Simulation summary

formula, space group, system, method, remark, maximum zone-center phonon frequency (no LO-TO splitting) [cm-1], observed
trigonal ordered Ga₀.₇₅Al₀.₂₅As₀.₂₅Sb₀.₇₅, "P3m1, #156", "ε_[112̄0] = -1%, uniaxial", PBEsol, without LO-TO splitting, 326, -
rhombohedral ordered Mg₀.₄Zn₀.₆Se₀.₈Te₀.₂, "R3m, #160", -, r2SCAN, without LO-TO splitting, 339, -
SrCa2F6, P-31m, -0.8% biaxial strain in the (0001) plane, HISS, without LO-TO splitting, 396, -
monoclinic H1 K1 Sn1, "P2₁/m, #11", -, HSE06, without LO-TO splitting, 1517, -
alpha-quartz germanium(IV) oxide, -, under +2.25% shear between [11̄00] and [112̄0], r2SCAN, without LO-TO splitting, 945, unstrained GeO2 (P3121): highest zone-centre phonon 960 cm⁻¹ (Raman)
cubic indium monobromide (InBr), "Fm3̄m, #225", -, HSE06, without LO-TO splitting, 42, -
monoclinic Ag2 Ge1 Mg1 Se2 Te2, "C2, #5", -, PBEsol, without LO-TO splitting, 264, -
tetragonal B1 Ge2 La1 Ru2, "P4/mmm, #123", -, PBEsol, without LO-TO splitting, 551, -